- PbZn3Se2Te2 in Cm: PBEsol calculated band gap E_g 0.79 eV
- Ti2CAs in R-3m, no. 166: TPSS calculated band gap E_g 0.00 eV
- MgAu2Ga in P4/mmm, no. 123: TM V/N 16.6 A^3/atom; vs measured: MgAu2Ga (P63/mmc): volume 17.91 Å³/atom (297 K, diffraction)
- TiCu2Co2 in I4/mmm, no. 139: PBEsol formation energy 0.05 eV atom⁻¹
- Li2Ga in Cmcm, -1% uniaxial strain along [010]: PBEsol V/N 14.9 A^3/atom; vs measured: unstrained Li2Ga (Cmcm): volume 15.83 Å³/atom (diffraction)
- BaAl2PtSi in I4mm, no. 107: r²SCAN phonon contribution to the basal-plane electrical resistivity at room temperature 18.82 micro-ohm cm, phonon-limited resistivity along the c axis at room temperature 44.59 micro-ohm cm, EPC constant λ 0.434, electron mean free path at room temperature 7.269 nm
- Au2Cu2SnSb in R3m, no. 160: HSE06 calculated band gap E_g 0.00 eV
- Y3NiAl4 in Im-3m, no. 229: WC near-Fermi-level density of states (DOS, window half-width ≈ 0.4 eV) 0.800 states/eV per atom